Ir-Cu compound IrCu₃ in #225
functional: DFT-PBE
atomic volume: 12.7 Å³ per atom

ordered Ge₀.₅Si₀.₅O₂ in #65, +2% biaxial strain parallel to (001)
functional: PET-OMat-S+D3(BJ) (machine-learned potential)
energy difference ΔE with respect to the unstrained lattice: 8.383 meV per atom
mean in-plane stress σ∥ (positive = tensile): 7.269 GPa

L10 FeNi in #123, (001) plane strained biaxially by -4.5%, remaining dimensions unchanged
functional: PET-OMat-S (machine-learned potential)
lowest optical phonon frequency at Γ (imaginary shown as negative): 236.9 cm^-1

tin vanadium phosphide Sn₃V₃P₈ in #174, at 1 GPa
functional: DFT-PBEsol
atomic volume: 21.3 Å³ per atom

Ta-W compound TaW in #65, -3% uniaxial strain parallel to [100]
functional: DFT-PBEsol
atomic volume: 16.4 Å³ per atom

AgCs₂SbCl₆ double perovskite in #225, +1% biaxial strain parallel to (110)
functional: DFT-PBEsol
mass per unit volume: 3.950 g/cc
⟨dNN⟩: 2.853 angstrom
shortest Cs nearest-neighbour distance: 3.697 angstrom
longest Cs–X distance (X = first-shell neighbor): 3.773 angstrom
strain component in the direction normal to (110): -1.048 %

In₃BP₂As₂ in #25
functional: PET-OMAD-S (machine-learned potential)
lowest optical phonon frequency at Γ (imaginary shown as negative): 47.69 cm^-1

YNbO4 in Cmmm
functional: DFT-PBEsol
remark: without LO-TO splitting
highest optical phonon frequency at Γ: 784 cm^-1
expt.: YNbO4 (M fergusonite (monoclinic), C2/c): highest zone-centre phonon 815 cm⁻¹ (powder, Raman-active modes only, Raman spectroscopy)

ordered Zr₀.₅Ti₀.₅Se₂ in #115
functional: WC
electronic DOS in a window of about ±0.2 eV centered on the Fermi energy: 0.129 states/eV per atom

vanadium niobium carbide VNbC₂ in #123
functional: DFT-PBE
enthalpy of formation: -0.49 eV per atom

TiHfMgSrO₆ in #216
functional: DFT-HSE06
theoretical band-gap energy: 2.95 eV

SiTa in #119
functional: DFT-PBE
enthalpy of formation: 0.14 eV per atom

Zn₃SSe₂ in #71
functional: TPSS
remark: doubtful: it includes the strain energy of another functional's geometry
enthalpy of formation: -0.46 eV per atom

Hf₃Si₃N₈ in #146
functional: DFT-PBEsol
me*: 0.96 m₀

ZrTiSi4 in F222, +0.8% uniaxial strain along [010]
functional: DFT-PBE
lattice parameter a: 4.967 angstrom
cell length b: 8.580 angstrom
c: 8.791 angstrom
mass per unit volume: 4.458 g/cc
⟨dNN⟩: 2.607 angstrom
shortest Ti nearest-neighbour distance: 2.638 angstrom

ordered In₀.₇₅Ga₀.₂₅N in #156
functional: PET-OMat-S (machine-learned potential)
atomic volume: 15.0 Å³ per atom

Pb₃S₂Se in #139, +1% biaxial strain parallel to (001)
functional: HSE06@PBE
theoretical lowest direct band-gap energy E_dir: 0.611 eV

ordered Ge₀.₂₅Si₀.₇₅ in #160, -1.5% biaxial strain parallel to (0001)
functional: DFT-PBEsol
energy difference ΔE with respect to the unstrained lattice: 6.254 meV per atom
mean in-plane stress σ∥ (positive = tensile): -3.269 GPa

sodium thallium vanadium oxide NaTlV₂O₆ in #15
functional: DFT-r2SCAN
net magnetic moment μ: 0.00 μB per atom

magnesium mercury indium sulfide MgHgIn₄S₈ in #216, +1.5% biaxial strain parallel to (110)
functional: GLLB-SC
me*: 0.13 m₀

orthorhombic TlCl
functional: DFT (LDA)
atomic volume: 27.5 Å³ per atom
expt.: TlCl (Pm-3m): volume 29.68 Å³/atom (diffraction)

titanium tantalum silicide TiTaSi₂ in #123
functional: DFT-PBEsol
atomic volume: 16.3 Å³ per atom

WTaSi4 in Cmme
functional: SCAN
electronic DOS in a window of about ±0.4 eV centered on the Fermi energy: 0.225 states/eV per atom

copper bromide CuBr in #205, at 6 GPa
functional: DFT-PBEsol
lowest optical phonon frequency at Γ (imaginary shown as negative): 41.45 cm^-1

SnHfS₂Se₂ in #6
functional: HSEsol
remark: doubtful: the gap is so narrow that the bands may be crossed or inverted
theoretical lowest direct band-gap energy E_dir: 1.046 eV

ZrNbO4 in P-4m2
functional: SevenNet-0 (machine-learned potential)
elastic stiffness coefficient c44: 21.46 GPa
Voigt-Reuss-Hill Poisson ratio ν_VRH: 0.351
longitudinal wave velocity of the polycrystalline aggregate: 5.748 km s⁻¹
vt (polycrystal): 2.756 km s⁻¹
Debye temperature from elastic constants: 409.9 K

ordered PtGe₀.₅Si₀.₅ in #123, at 2 GPa
functional: DFT-PBE
lattice parameter a: 2.999 angstrom
mass per unit volume: 13.06 g/cc
⟨dNN⟩: 2.655 angstrom
shortest Pt nearest-neighbour distance: 2.561 angstrom
change in cell volume: -1.547 %

NaAgO in R3m
functional: DFT-r2SCAN
remark: doubtful: it relaxed to a cell whose proportions differ from the given one's by over 8%
theoretical band-gap energy: 0.00 eV

hafnium tantalum niobium nitride HfTaNb₄N₆ in #6, -3.6% uniaxial strain parallel to [010]
functional: DFT-r2SCAN
longest Nb–X distance (X = first-shell neighbor): 2.266 angstrom
avg. transverse strain εT: 0.900 %

tungsten molybdenum sulfide W₂MoS₆, free-standing 2D crystal, uniaxially strained in-plane by +2.4%, normal to a shortest lattice vector
functional: DFT-PBEsol
transverse in-plane strain ε_trans: -0.471 %

manganese telluride MnTe in #194, at 1 GPa
functional: DFT-r2SCAN
net magnetic moment μ: 0.00 μB per atom

lanthanum lutetium aluminum oxide LaLuAl₂O₆ in #121
functional: DFT-r2SCAN
atomic volume: 10.4 Å³ per atom